Simulation summary

r2SCAN-L gives Li4OBr2 [I4/mmm, No. 139] (+2% equibiaxial strain in (110), other strain components zero) a mean in-plane stress, positive in tension of 1.637 GPa. PET-OMat-S (machine-learned potential) gives GaB4Sb3P2 [R3m, No. 160] a lowest optical phonon at the zone centre (negative if imaginary) of 25.37 cm⁻¹. SOGGA predicts that RhPt5Cu4 [P4/mmm, No. 123] has a density of states within about 0.2 eV of the Fermi level of 1.192 states/eV per atom. r²SCAN gives ZnTe [P63mc, No. 186] (+2% equibiaxial strain in (0001), other strain components zero) a computed smallest direct gap of 1.608 eV. When unstrained ZnTe (F-43m) is measured, the band gap is 2.29 eV (298 K). GGA-PBEsol gives BaSrSnO4 [Cmcm, No. 63] (remark: doubtful) a hole mass (harmonic mean over directions) of 1.383 m_e. SevenNet-0 (machine-learned potential) gives CaFeNiSi2 [C2, No. 5] a shear modulus (Hill average) of 42.34 GPa, a Young's modulus (Hill average) of 111.9 GPa, a highest zone-centre vibration of the computed cell of 382.6 cm⁻¹, an energy relative to the I-4m2 order of 5.212 meV/atom, a Poisson's ratio (Hill average) of 0.321 and a longitudinal speed of sound in a polycrystal of 5.930 km/s. MS0 predicts that MgYRh2Ge2 [P-3m1] has a density of states within about 0.2 eV of the Fermi level of 0.415 states/eV per atom. GGA-PBEsol gives MgGa2GeN4 [Pmm2, No. 25] an elastic Debye temperature of 605.1 K. HSE12 predicts that TiNBr [R-3m, No. 166] has a computed smallest direct gap of 2.659 eV. PET-OMAD-S (machine-learned potential) gives Si5Ge6C [Pm] a shear modulus (Hill average) of 49.42 GPa, a Young's modulus (Hill average) of 123.8 GPa, a Poisson's ratio (Hill average) of 0.253, a Vickers hardness (empirical estimate) of 7.463 GPa, a longitudinal speed of sound in a polycrystal of 5.979 km/s and a transverse speed of sound in a polycrystal of 3.439 km/s. HSE06 gives Rh4Ni3PtGe4 [P-43m, No. 215] a volume of 14.6 Å³/atom. MACE-MPA-0 (machine-learned potential) predicts that Re7Fe [Fm-3m, No. 225] (lattice fixed to that of Mn7Fe) has a longitudinal speed of sound in a polycrystal of 7.670 km/s, a transverse speed of sound in a polycrystal of 3.617 km/s and an elastic Debye temperature of 543.5 K. r²SCAN gives RbNbCl6 [C2/m] a mean distance from the Nb site to its 6 nearest neighbours of 2.363 Å. GGA-PBEsol gives HfZrO4 [I41/a] (-0.5% biaxial strain in the (001) plane) (remark: without LO-TO splitting) a top optical phonon of 708 cm-1. GGA-PBEsol predicts that Ni2Ag2In5Bi [P3m1, No. 156] (1 GPa) has a density of states within about 0.2 eV of the Fermi level of 0.466 states/eV per atom. HSE06 gives Hf3Co6B3Si2Ge [Fmm2, No. 42] (ε_biax = -1.5% in the (001) plane) a density of states within about 0.4 eV of the Fermi level of 0.264 states/eV per atom, an energy relative to the unstrained cell of 7.180 meV/atom and a mean in-plane stress, positive in tension of -6.661 GPa. SevenNet-0 (machine-learned potential) gives Ca3In2Ge4 [C2/m] a volume of 24.9 Å³/atom. r²SCAN predicts that ZrVCu2Ga4 [P4mm, No. 99] (+3% [100] uniaxial strain, lateral dimensions fixed) has a computed band gap of 0.00 eV. r²SCAN predicts that CoCu2Al4 [R-3m, No. 166] has a net moment of 0.14 μB/atom. r²SCAN predicts that Sr2Au4AgSn3 [P-4m2] has a computed band gap of 0.00 eV. GGA-PBEsol predicts that Mg2Lu3In [Cmmm, No. 65] (lattice fixed to that of Mg2La3In) has a density of states within about 0.2 eV of the Fermi level of 0.882 states/eV per atom. SCAN+rVV10 gives MnGeO2 [Cmc21, No. 36] (+2% equibiaxial strain in (010), other strain components zero) a largest spin moment on one atom of 4.394 μB. mBJ gives Ga2SnGeO7 [Cm, No. 8] a mean electron mass of 0.38 m_e. PBEsol+DMFT predicts that CrSe [I-4m2, No. 119] has a largest lasting moment of a d shell in the paramagnet of 3.973 μB and a largest instantaneous moment of a d shell of 4.095 μB. GAM predicts that LiInGeS4 [I-4, No. 82] has a lowest optical phonon at the zone centre (negative if imaginary) of 90.85 cm⁻¹. r²SCAN predicts that Sc4InN5 [I4/m] has a volume of 11.7 Å³/atom. HSE12 gives Y2AuPd3 [P4mm, No. 99] a computed band gap of 0.00 eV. LDA predicts that BaCa3Se4 [P4/mmm] has a computed band gap of 1.80 eV. GGA-PBEsol gives GdNi2P2 [I4/mmm, No. 139] a lattice constant a of 3.849 Å, a lattice constant c of 9.321 Å, a density of 8.095 g/cm³, a mean distance to the nearest neighbour of 2.395 Å, a shortest distance from Ni to its first shell of neighbours of 2.254 Å and a longest distance from Ni to its first shell of neighbours of 2.254 Å. LDA gives Ni3CuAl6 [P3m1, No. 156] (remark: doubtful: it includes the strain energy of another functional's geometry) an energy of formation of -0.56 eV/atom. SevenNet-0 (machine-learned potential) gives InRhCo2C [P4/mmm, No. 123] a lowest optical phonon at the zone centre (negative if imaginary) of -77.46 cm⁻¹. HSE06 predicts that zircon-type LuVO4 [I41/amd, No. 141] has a bulk modulus of 146 GPa. As measured, LuVO4 (I41/amd) has a bulk modulus of 147 GPa (powder, high-pressure X-ray diffraction in methanol-ethanol).